DFT results

4H-Ge (P63/mmc)
functional: TPSS
volume: 23.7 Å^3/atom
lab value: Ge (Fd-3m): volume 22.63 Å³/atom (diffraction)

Ba$_{2}$Sr$_{2}$Se$_{3}$Te (I4/mmm, tetragonal), at a pressure of 6 GPa
functional: DFT-PBEsol
volume: 30.8 Å^3/atom

β-GaSe (P63/mmc), -2% uniaxial strain along [11-20]
functional: MACE-MPA-0+D3(BJ) (machine-learned potential)
volume: 24.6 Å^3/atom
lab value: unstrained GaSe (P63/mmc): volume 24.13 Å³/atom (diffraction)

Mg2La2Sb2O (I4/mmm)
functional: DFT (LDA)
volume: 22.3 Å^3/atom

HfZr2Rh3 (Immm), -1% biaxial strain in the (001) plane
functional: OFR2
volume: 17.4 Å^3/atom

Sn$_{5}$Se$_{3}$Te$_{2}$ (C2/m, monoclinic), at a pressure of 1.5 GPa
functional: MACE-MPA-0 (machine-learned potential)
volume: 28.6 Å^3/atom

Rb2SnH5F (I4mm)
functional: PET-OMat-S (machine-learned potential)
volume: 18.5 Å^3/atom

Hf$_{2}$Zr$_{2}$C$_{2}$SeS (P$\bar{6}$m2, hexagonal), P$\bar{6}$m2 ordering, 32% unlike pairs
functional: DFT-r2SCAN
volume: 15.7 Å^3/atom

RbBrF$_{2}$ (R$\bar{3}$m, rhombohedral)
functional: DFT-r2SCAN
volume: 26.9 Å^3/atom

Hg$_{2}$MgO$_{3}$ (Cmc2$_{1}$, orthorhombic)
functional: rMS-RPBEl
volume: 16.1 Å^3/atom

HgInAsS (R3m)
functional: PET-MAD-S 1.6 (machine-learned potential)
volume: 27.4 Å^3/atom

RuCu3Al6 (P3m1)
functional: DFT-PBEsol
volume: 14.8 Å^3/atom

2H-niobium(IV) sulfide, uniaxial strain ∥ [11$\bar{2}$0]: -2%
functional: optB88-vdW
volume: 19.2 Å^3/atom

CsAuC$_{2}$ (P4$_{2}$/mmc, tetragonal)
functional: DFT-HSE06
volume: 30.9 Å^3/atom

HfNbSi2C4 (P3m1)
functional: r2SCAN-L
volume: 12.7 Å^3/atom

MnCo$_{3}$Pt$_{2}$Ni$_{2}$ (P$\bar{4}$m2, tetragonal)
functional: SevenNet-0 (machine-learned potential)
volume: 12.4 Å^3/atom

TaNbCo3Al3 (P4mm)
functional: DFT-r2SCAN
volume: 13.7 Å^3/atom

Ti$_{4}$Fe$_{2}$IrRh (P4/mmm, tetragonal)
functional: PET-OMat-S (machine-learned potential)
volume: 14.2 Å^3/atom

In$_{3}$Ga$_{4}$AlAs$_{8}$ (Pm, monoclinic), biaxial ε$_{∥}$ = +1%, (010) plane
functional: PET-OMat-S (machine-learned potential)
volume: 26.3 Å^3/atom

Ba$_{3}$RhC$_{3}$N$_{3}$ (P6$_{3}$/m, hexagonal), uniaxial strain ∥ [11$\bar{2}$0]: -0.8%
functional: DFT-PBEsol
volume: 21.0 Å^3/atom

diindium monoxide (R$\bar{3}$m, rhombohedral)
functional: r2SCAN+D3(BJ)
volume: 19.9 Å^3/atom

TiAgAl$_{3}$ (P3m1, trigonal)
functional: MS-PBEl
volume: 18.2 Å^3/atom

La$_{3}$Mg$_{4}$Tb (P4/mmm, tetragonal)
functional: SevenNet-l3i5 (machine-learned potential)
volume: 30.3 Å^3/atom

W$_{2}$N$_{3}$I$_{3}$ (Pm, monoclinic)
functional: rVV10
volume: 24.3 Å^3/atom